NbCr₂C₂N (Amm2, no. 38), with the lattice vectors of NbW₂C₂N
functional: HSE06
calculated band-gap energy: 0.00 eV

Zr₄PdAg (Cmmm, no. 65)
functional: rev-vdW-DF2
calculated band-gap energy: 0.00 eV

GaAlB₂N₄ (R3m, no. 160)
functional: BLYP
calculated band-gap energy: 3.02 eV

rutile germanium oxide (P4₂/mnm, no. 136), ε_[001] = -2%, uniaxial
functional: QSGW
calculated band-gap energy: 5.55 eV
lab value: unstrained GeO2 (rutile, P42/mnm): band gap 4.68 eV

TaV₂W₂Mo (Amm2, no. 38)
functional: HSE06
calculated band-gap energy: 0.00 eV

Lu₃InO₄F₄ (P1, no. 1)
functional: r²SCAN50+SOC
calculated band-gap energy: 8.00 eV

HfAl₂Mn₃ (P4/mmm, no. 123)
functional: LDA (VWN)
calculated band-gap energy: 0.00 eV

LiCuHfBr₆ (R3, no. 146)
functional: RS-DDH
calculated band-gap energy: 4.15 eV

TiSnPt₂S₇Te (Cm, no. 8)
functional: r2SCAN
calculated band-gap energy: 0.52 eV

In₂AlPAs₂ (Cm, no. 8)
functional: r²SCAN+D3(BJ)
calculated band-gap energy: 1.07 eV

ordered Al₁.₅Ga₀.₅O₃ (Pc, no. 7), ε_[010] = +2%, uniaxial
functional: HSE06
calculated band-gap energy: 6.20 eV
lab value: Al1.5Ga0.5O3 (alloy, R-3c): band gap 7.88 eV (film, XPS energy-loss onset)

SrIrZn₂ (R3m, no. 160)
functional: LDA (VWN)
calculated band-gap energy: 0.00 eV

AuBiO2 (C2/m)
functional: HSE06
calculated band-gap energy: 2.09 eV

Ba2Bi3 (Immm), -1% biaxial strain in the (001) plane
functional: LDA
calculated band-gap energy: 0.00 eV
lab value: unstrained Ba2Bi3 (Immm): band gap 0 eV (a metal, no gap)

Co₅Al₄Si (P4/mmm, no. 123)
functional: HSE06
calculated band-gap energy: 0.00 eV

Hf3S5Te (R3)
functional: MN12-L
calculated band-gap energy: 1.13 eV

V₄PdZn (P4/mmm, no. 123)
functional: PBEsol
calculated band-gap energy: 0.00 eV

In₄BSb₅ (Imm2, no. 44), -0.5% isotropic strain within the (001) plane
functional: r²SCAN+D4+SOC
calculated band-gap energy: 0.00 eV

Ag₇Cu (Fm3̄m, no. 225), with the lattice vectors of Pt₇Cu
functional: rev-vdW-DF2
calculated band-gap energy: 0.00 eV

AuZn₃ (Pm3̄m, no. 221), with the lattice vectors of AuNi₃
functional: AM05+SOC
calculated band-gap energy: 0.00 eV
lab value: unstrained AuZn3 (primitive cubic, Pm-3n): band gap 0 eV (a metal, no gap)

Mg₂Zn₂CdS₂Te₃ (Cm, no. 8)
functional: evGW0@r²SCAN
calculated band-gap energy: 2.41 eV

InGaSeTe (P3m1, no. 156), -0.5% isotropic strain within the (0001) plane
functional: DD-r²SCANH+SOC
calculated band-gap energy: 1.00 eV

Ge₂TiCl₈ (C2/m, no. 12)
functional: r²SCAN+rVV10
calculated band-gap energy: 1.57 eV

WOF3 (Cmcm)
functional: r²SCAN+rVV10
calculated band-gap energy: 0.00 eV